crystal	space group	measured	functional	remark	volume [Å^3/atom]
CuBa2O3	Immm	-	DFT (PBEsol)	-	17
PbSnBa2O6	I4/m	-	DFT (PBE)	-	16
In8Cu2AuAg	P422	-	DFT (r2SCAN)	-	21
Al3Cu2Ir	Cmmm	-	PET-MAD-S 1.6 (machine-learned potential)	-	13
M'-TaLuO4	P2/c	volume = 11.92 Å³/atom (diffraction)	SevenNet-l3i5 (machine-learned potential)	-	13
NiAs-type LaI	-	volume = 32.46 Å³/atom (diffraction)	PET-OMat-S (machine-learned potential)	-	33
ε-InSe	P-6m2	-	PET-OMAD-S+D3(BJ) (machine-learned potential)	-	27
RbCuTiP2	P-4m2	-	MACE-MPA-0 (machine-learned potential)	-	26
beta-Ge3N4	P63/m	-	MACE-MPA-0+D3(BJ) (machine-learned potential)	-	12
GaAgBr4	C2/m	-	PET-OMat-S+D3(BJ) (machine-learned potential)	-	27
ZnMgSi2O6	R3	-	DFT (PBEsol)	-	9
Al4CuRu	R-3m	-	DFT (PBEsol)	-	16
Ge3Si3N8	Pm	-	SevenNet-l3i5 (machine-learned potential)	-	12
GaTe	I4/mcm	GaTe (C2/m): volume = 29.94 Å³/atom (diffraction)	DFT (LDA)	-	26
NbTaNa2S6	R3	-	DFT (PBEsol)	-	22
Ca3CO	Pm-3m	-	MACE-MPA-0 (machine-learned potential)	-	19
CaZnCd2O4	P-42m	-	DFT (LDA)	-	15
Rh	Fm-3m	volume = 13.75 Å³/atom (diffraction)	DFT (PBEsol)	-	14
NiCoSi4	Pmmn	-	DFT (PBE)	-	13
Sr3Ca	P63/mmc	-	DFT (PBEsol)	-	49
vacancy-ordered double perovskite PtRb2Cl6	-	volume = 26.81 Å³/atom (diffraction)	DFT (PBE)	-	29
InAlScN3	Cc	-	MACE-MPA-0 (machine-learned potential)	-	14
TaNbW2S5O3	Cm	-	PET-MAD-S 1.6 (machine-learned potential)	-	16
Cd2V2O7	C2/m	Cd2V2O7 (P-1): volume = 12.79 Å³/atom (296 K, diffraction)	DFT (PBEsol)	-	14
WTa	Cmmm	-	DFT (PBE)	-	17
AuPd	R-3m	-	DFT (PBEsol)	-	16
Si2SnGe	P4/mmm	-	DFT (r2SCAN)	-	20
InGaAl2O6	Cm	-	MACE-MPA-0 (machine-learned potential)	doubtful: it relaxed to a cell whose proportions differ from the given one's by over 8%	11
SnC3Si12	I-4m2	-	GFN1-xTB (tight binding)	-	18
In2PAs	Pmn21	-	DFT (PBEsol)	-	27
SnGeCSi9	Cm	-	DFT (r2SCAN)	-	20
MnP-type ZrTe	-	volume = 24.20 Å³/atom (293 K, diffraction)	PET-OMat-S (machine-learned potential)	-	25